Simulation summary

Compound	Space group	Case	Theory	Remark	Result	experimental value
Ni₅Li₂O₉	P1	-	r²SCAN	-	K0 118 GPa	-
chalcopyrite ZnSiAs₂	-	temperature: 600, bands: hse06, doping: 20	Boltzmann transport at a constant relaxation time (r2SCAN's bands fitted to HSE06's, with spin-orbit coupling)	-	Seebeck coefficient at 600 K and a hole concentration of 10²⁰ cm⁻³ in the constant relaxation time approximation 190 μV K⁻¹; transport effective mass of holes for p = 10²⁰ cm⁻³ at 600 K 0.47 m_0; Fermi surface complexity factor at 600 K for a hole concentration of 10²⁰ cm⁻³ 2.9; peak thermoelectric power factor (PF) for holes at 600 K with a constant relaxation time of 10 fs 30.8 μW/(cm K²); maximum p-type power factor along the best axis at 600 K (τ = 10 fs) 33.2 μW/(cm K²); peak σS² along the most favourable axis relative to σS² along the least favourable axis at equal p-type doping (600 K) 1.1	-
GaAgCa	Pnma	-	r²SCAN	-	ΔHf -0.43 eV atom⁻¹	-
Al₃Ca₃N₅	P1̄	-	an independent-particle absorption spectrum (r2SCAN+rVV10, shifted to HSE06's gap)	-	calculated blueshift of the optical absorption onset from the electronic band gap 0.32 eV; Δn at 589 nm 0.041; real refractive index (589 nm) 2.20	-
AlAg₂BS₄	I4̄	-	AMSET without the carriers' screening of phonons (r2SCAN's bands fitted to HSE06's, with spin-orbit coupling)	-	μh (AMSET, 600 K) 6 cm² V⁻¹ s⁻¹; p-type PF_max (AMSET, 600 K) 10.5 μW/(cm K²); S (AMSET, p = 10¹⁹ cm⁻³, T = 600 K) 513 μV K⁻¹; p-type zT_max at 600 K for an assumed κ_lat 0.46; AMSET hole mobility along the second-best axis at 600 K 7 cm² V⁻¹ s⁻¹; polar optical phonon scattering rate of holes in the pure crystal at 600 K 200.9 per ps	-
BeZnTe₂	I4̄2d	temperature: 300	Boltzmann equation in r2SCAN	-	average κL at 300 K (BTE, r2SCAN) 15.87 W/m·K; minimum principal component of κph(300 K) from the BTE at the r²SCAN level 15.08 W/m·K; κL anisotropy (max/min) at 300 K from the r²SCAN phonon BTE 1.08; average frequency-normalised phonon broadening at 300 K at the r2SCAN level 0.5 %; fractional contribution of intermode tunnelling to κph at T = 300 K from the phonon Boltzmann equation in r2SCAN 0.93 %	-
InMoO4	Cmmm	-	Boltzmann equation in r2SCAN+U	-	wave-like tunneling fraction of the lattice thermal conductivity at 300 K from the Boltzmann transport equation with r2SCAN+U 2.35 %; mean fractional phonon linewidth ⟨Γ/ω⟩ at T = 300 K from r²SCAN+U 2.3 %	-
Y3Ga5O12	Ia-3d	-	HSE	-	calculated Eg 5.35 eV	band gap 6.6 eV (garnet, 298 K)
DyRuB2	Pnma	(201) surface	r²SCAN	-	surface formation energy 2.19 J/m²	-
CoSc₃C₄	Immm	-	r2SCAN+rVV10, with independent particles	-	extinction coefficient k of the film at 248 nm 1.73; refractive index n of the film at 248 nm 2.25	-
ZnRh2O4	Fd-3m	-	HSE	-	net spin moment 0.00 Bohr magnetons per atom	-
RhSbS	P2₁3	-	a photodiode's simulation (drift-diffusion, with HSE06's gap and AMSET on r2SCAN's bands)	-	photodiode cut-off frequency 18.68 GHz; bandwidth-efficiency product 18.68 GHz; saturation current density J_sat 5893.1 A/cm²; quantum efficiency at a wavelength of 405 nm 100 %	-
AgCsTe₃	C2/c	-	r2SCAN+rVV10	-	K0 18 GPa	-
V₃NbO₈	Cm	-	r2SCAN+U, with HSE06's ε∞	-	max. Gamma-point phonon frequency (incl. LO/TO splitting) 957 cm^-1; refractive index for light polarised along the slowest principal axis 2.34	-
PrCu4Al	Cmmm	(221) surface	r²SCAN	-	electron work function 3.65 eV	-
Y4Au3Ge	Amm2	-	r²SCAN	-	modulus of elasticity in shear 30 GPa; Young modulus 80 GPa	-
chalcopyrite SnMgAs₂	-	-	HSE	-	ΔHf -0.38 eV atom⁻¹	-
ScAg₅Sr₂S₆	C2/m	-	HSE	-	calculated Eg (direct) 2.11 eV	-
BeAg₂GeO₄	I4̄	-	r²SCAN	-	density ρ 6.37 g/cm³; energy above the convex hull of competing phases 19 meV per atom; E_coh 4.57 eV atom⁻¹	-
NiAsO₃	P1	-	r²SCAN	-	K0 101 GPa	-
Dy2MnPdO6	P21/c	-	r2SCAN+U	4f moments left out	net spin moment 0.00 Bohr magnetons per atom	-
Ca11Cd4In9	Cmmm	-	r²SCAN	-	cell volume per atom 27.7 A^3/atom	-
(112̄0)-oriented Fe₈MnTa₃ surface	R3m	-	r²SCAN	-	surface formation energy 2.82 J/m²	-
Ga₅As₃Se₃	Cm	-	HSE06 with spin-orbit coupling	-	calculated Eg 1.58 eV	Ga2.5As1.5Se1.5 (alloy, sphalerite, F-43m): band gap 1.6 eV (conductivity and Hall vs temperature)
ThY₃	P6₃/mmc	-	r²SCAN	-	density ρ 6.19 g/cm³; energy above the convex hull of competing phases 75 meV per atom; E_coh 4.50 eV atom⁻¹; N(EF) 1.35 per eV per atom	-
arsenopyrite-type RuSbTe	P21/c	-	r²SCAN	-	κL along a at 300 K (BTE, r2SCAN) 17.49 W/m·K; lattice thermal conductivity along the b axis at 300 K (BTE, r2SCAN) 18.22 W/m·K; c-axis phonon thermal conductivity κph at T = 300 K (Boltzmann transport equation, r²SCAN meta-GGA) 18.63 W/m·K; Λ at κ_cum/κL = 0.5 (r2SCAN phonon BTE, 300 K) 92.2 nm; average lattice thermal conductivity κL at 300 K without isotope scattering (Boltzmann transport equation, r2SCAN) 19.11 W/m·K; 4ph scattering rate Γ_4ph normalised by the total rate for heat-carrying modes at 300 K (BTE with r2SCAN force constants) 3.2 %	-
MgV3O8	P21/c	-	Boltzmann equation in r2SCAN+U	-	mean phonon Γ/ω at 300 K (r2SCAN+U BTE) 3.50 %	-
Zn₃LaAs₃	Pnma	-	r²SCAN	-	density ρ 6.23 g/cm³; energy above the convex hull of competing phases -38 meV per atom; E_coh 3.13 eV atom⁻¹	-
Lu2BC2	I4/mmm	-	Ziman's formula (on r2SCAN's electron-phonon coupling, with PBEsol's spin-orbit correction)	-	d ln ρe-ph/dT at T = 300 K (r2SCAN, SOC-corrected where applicable) 0.446 % per K	-
Rb₂GeS₃	C2/m	-	r²SCAN	-	cell volume per atom 31.1 A^3/atom	volume 30.40 Å³/atom (296 K, diffraction)
AuSbTe	C2/c	-	r2SCAN+rVV10	-	modulus of elasticity in shear 25 GPa; Young modulus 62 GPa	-
SrAs	P6̄2m	-	HSE	-	calculated Eg 0.66 eV	-